rhombohedral LaAlO3 in R-3c, -1.5% biaxial strain in the (0001) plane | r2SCAN | lowest optical phonon at the zone centre (negative if imaginary): -58.45 cm⁻¹ | mean electronic relative permittivity: 4.424 | long-wavelength refractive index (mean over directions): 2.103 | birefringence (extraordinary less ordinary index): -0.007 [expt.: unstrained LaAlO3 (R-3c): refractive index 2 (single crystal, at 611 nm); unstrained LaAlO3 (perovskite, R-3c): electronic permittivity 4.51 (single crystal, FTIR reflectivity with factorized TO-LO fit)]
VMoP2 in Pmm2, 3 + 3 superlattice | PBEsol+DMFT | largest lasting moment of a d shell in the paramagnet: 0.190 μB | largest instantaneous moment of a d shell: 1.836 μB | mass enhancement of the quasiparticles: 1.173